DFT results

tungsten oxytetrafluoride in P-1, triclinic was studied in HSE06 (remark: it relaxed far from the starting structure), where its calculated smallest direct gap equals 6.58 eV. Within r2SCAN0, orthorhombic neodymium gallate (remark: 4f levels left out) is found to have a calculated smallest direct gap of 7.18 eV. Experimentally, NdGaO3 (Pnma) has a smallest direct gap of 6.29 eV (generalized ellipsometry). Gd(NO3)(OH)2 in P21 (on the r2SCAN+rVV10 structure) was studied in HISS, where its calculated smallest direct gap equals 6.44 eV. Within HSE06+D3, NiSO4 in Cmcm (remark: D3 may have made this false) is found to have a calculated smallest direct gap of 5.30 eV. Within PBEsol, AlOCl in Pmmn is found to have a calculated smallest direct gap of 5.89 eV. beta-gallium(II) sulfide was studied in optB88-vdW, where its calculated smallest direct gap equals 1.40 eV. In experiments on it, the smallest direct gap is 3.05 eV (hexagonal). Sb2O3 in Fd-3m was studied in HSE06, where its calculated smallest direct gap equals 4.65 eV. When Sb2O3 (orthorhombic, Pccn) is measured, the optical gap is 3.3 eV. Within mTASK, alpha-cesium antimony chloride in P321, trigonal (lattice parameters and atomic positions from r2SCAN+rVV10) is found to have a calculated smallest direct gap of 3.31 eV. Experiment gives Cs3Sb2Cl9 (orthorhombic beta phase, Pnma) an optical gap of 2.98 eV (UV-vis diffuse reflectance). sulvanite copper niobium sulfide in P-43m, cubic (single point on the r2SCAN geometry) was studied in r2SCANh, where its calculated smallest direct gap equals 2.94 eV. Within HSEsol, KAsSe2 in Cc, monoclinic is found to have a calculated smallest direct gap of 2.41 eV. Zn2MoO4(SeO3) in P21, monoclinic (single point on the r2SCAN geometry) was studied in mBJ, where its calculated smallest direct gap equals 4.36 eV. FeSi-type RuGe was studied in r2SCAN0, where its calculated smallest direct gap equals 1.52 eV. As measured, it has a band gap of 0.15 eV (B20 cubic, ceramic, electrical resistivity). Within DD-RSH-CAM with spin-orbit coupling, cotunnite-type stannous chloride in Pnma, orthorhombic (lattice parameters and atomic positions from r2SCAN+rVV10) is found to have a calculated smallest direct gap of 4.79 eV. In experiments on SnCl2 (Pnma), the band gap is 3.9 eV. iron(II) iodide in P-3m1, trigonal (geometry from r2SCAN+U with rVV10 dispersion) was studied in LC-ωPBE, where its calculated smallest direct gap equals 7.76 eV. Within AM05, rhombohedral LaAlO3 in R-3c is found to have a calculated smallest direct gap of 4.04 eV. Measurements on LaAlO3 (R-3c) find a band gap of 5.6 eV (perovskite). Within G0W0 from r2SCAN, Cs2CdGe3Se8 in P212121 (on the r2SCAN+rVV10 structure) is found to have a calculated smallest direct gap of 2.94 eV. As measured, it has a band gap of 2.49 eV (orthorhombic).